DFT results

Al4SbP3 (space group #38) by PBEsol → mean atomic volume 22.4 A^3/atom
rock-salt SrO, -1.6% [111] uniaxial strain by rev-vdW-DF2 → mean atomic volume 17.4 A^3/atom [observed: unstrained SrO (Fm-3m): volume = 14.99 Å³/atom (diffraction)]
CeIrCoO6 (space group #149) by r²SCAN → mean atomic volume 11.9 A^3/atom
K2TlInCl8 (space group #82), under 2 GPa by LDA → mean atomic volume 25.3 A^3/atom
BaZnCd (space group #12) by HSE06 → mean atomic volume 29.7 A^3/atom
Cr2N (space group #194) by r²SCAN-L → mean atomic volume 9.2 A^3/atom [observed: Cr2N (P-31m): volume = 9.97 Å³/atom (diffraction)]
BeZn3S3Te (space group #156) by PBEsol → mean atomic volume 20.0 A^3/atom
Rh6CuNiAl4 (space group #139) by PET-OMat-S (machine-learned potential) → mean atomic volume 13.3 A^3/atom
calcium ferrite-type CaAl2O4 (space group Pnma) by r²SCAN+D3(BJ) → mean atomic volume 9.3 A^3/atom [observed: CaAl2O4 (P21/c): volume = 12.76 Å³/atom (diffraction)]
Cd2ZnSSe2 (space group #44) by MACE-MPA-0 (machine-learned potential) → mean atomic volume 26.5 A^3/atom
H3OI (space group #160) by r²SCAN+D3(BJ) → mean atomic volume 16.4 A^3/atom
Cu10SnGe (space group #12), under 1.5 GPa by PET-OMat-S (machine-learned potential) → mean atomic volume 12.9 A^3/atom
Ba2SnPb3O6 (space group #1) by r²SCAN → mean atomic volume 21.7 A^3/atom
Rh2ZnAl (space group Fm-3m) by PET-OMat-S (machine-learned potential) → mean atomic volume 13.6 A^3/atom
Ba3SeTe2 (space group #71) by rev-vdW-DF2 → mean atomic volume 41.3 A^3/atom
MgZnSSe (space group Cc) by r²SCAN → mean atomic volume 22.7 A^3/atom